Simulation summary

Cd4SnGe3As8 in C2 was studied in PET-MAD-S 1.6 (machine-learned potential), where its K0 equals 59 GPa.

Within PBEsol, Ag1 S2 Y1 in No. 5 is found to have a K0 of 76 GPa.

Mo1 O8 V1 W2 in No. 65 was studied in PBEsol (remark: doubtful), where its K0 equals 266 GPa.

Within EAM (force field), Mo4 Ta1 W5 in No. 123 is found to have a K0 of 284 GPa.

Within PBEsol, Ga2 P1 Zr6 in No. 189 is found to have a K0 of 127 GPa.

Within PET-OMat-S (machine-learned potential), Co4 Mo3 Nb1 Si4 in No. 6 is found to have a K0 of 227 GPa.

When Sb2Se3 (Pnma) is measured, the bulk modulus is 32.7 GPa (powder, pressure-volume equation of state). Within BEEF-vdW, antimony triselenide (Sb2Se3) in No. 12 is found to have a K0 of 17 GPa.

Within PET-OMAD-S (machine-learned potential), K2 Se1 Sn1 Te1 in No. 11 is found to have a K0 of 15 GPa.